hexagonal pentatantalum trisilicide was studied in r²SCAN, where its volume equals 16.0 Å³ per atom. Measurements on Ta5Si3 (I4/mcm) find a volume of 15.44 Å³/atom (diffraction).